Calculated properties

Task: estimate the revTPSS result for 1T-vanadium diselenide.
Answer: incompressibility 28 GPa
In the lab, VSe2 (P-3m1) shows a bulk modulus of 46.5 GPa (1T trigonal, 300 K, high-pressure powder x-ray diffraction).

Task: estimate the RPBE result for pyrope (Mg3Al2Si3O12) (remark: the highest of several).
Answer: LO(Γ) frequency 989 cm-1

Q: What does vdW-DF2 give for ErPt2 (#227)?
A: The a is 7.878 Å.
When it is measured, a = 7.575 Å (diffraction).

Task: estimate the revPBE+D3 result for CsCl-type CsBr (Pm-3m).
Answer: high-frequency dielectric constant ε_∞ 2.92
When it is measured, the electronic permittivity is 2.78 (CsCl structure, 290 K).

Q: What does r2SCAN+D4 give for Na2IrO3 (C2/m)?
A: The ΔE_f is -1.39 eV atom⁻¹.

Q: What does HSE06+D3 give for C15 ZrZn2 (Fd-3m)?
A: The spin contribution to the Zr magnetic moment is 0.67 Bohr magnetons.

Q: What does PBE+D3 give for alpha-lithium zinc phosphate?
A: The ΔE_f is -2.16 eV atom⁻¹.

Task: estimate the r2SCAN+D3 result for CoSb3 (Im-3) (remark: without LO-TO splitting).
Answer: highest optical phonon frequency at Γ 277 cm-1
Experiment gives CoSb3 (Im-3) a highest zone-centre phonon of 275 cm⁻¹ (skutterudite, highest infrared-active F_u mode, far-infrared spectroscopy).

Q: What does PBE+D3 give for La2ZrS5 (#62)?
A: The ΔE_f is -2.12 eV atom⁻¹.

Task: estimate the rev-vdW-DF2 result for half-Heusler ZrCoSb (#216).
Answer: longitudinal sound velocity 5.52 km s⁻¹, transverse elastic wave velocity 3.14 km s⁻¹ and Θ_D 390 K
When it is measured, the longitudinal speed of sound is 5.488 km/s (half-Heusler, ceramic), the transverse speed of sound is 3.144 km/s (half-Heusler, ceramic) and the Debye temperature is 376 K (polycrystal, 96% dense, from elastic constants, from pulse-echo sound velocities).

Q: What does PBEsol give for celestine (SrSO4) (Pnma)?
A: The ΔE_f is -2.32 eV atom⁻¹.
Measurements on SrSO4 (Pnma) find a formation enthalpy of -1449.8 kJ/mol (298 K, precipitated).

Q: What does r2SCAN-L give for rock-salt calcium sulfide (#225)?
A: The average volume per atom is 22.7 Å³ per atom.
In the lab, it shows a volume of 23.03 Å³/atom (diffraction).

Q: What does HSE06 give for BaCuB2O5 (#5)?
A: The high-frequency dielectric constant ε_∞ is 2.91.

Q: What does PET-OMATPES (a learned potential that was trained on r2SCAN), at its own relaxed structure and not DFT's give for L12 uranium trialuminide?
A: The ΔE_f is -0.25 eV atom⁻¹.
As measured, it has a formation enthalpy of -27.3 kcal/mol, or -0.296 eV/atom (298 K).

Q: What does PBE give for 2H-SnS2 (P-3m1)?
A: The average volume per atom is 27.6 Å³ per atom.

Q: What does revPBE+D3 give for L12 FePd3 (#221)?
A: The ΔE_f is -0.08 eV atom⁻¹.
Measurements on FePd3 (Pm-3m) find a formation enthalpy of -63.99 kJ/mol (high-temperature direct synthesis calorimetry).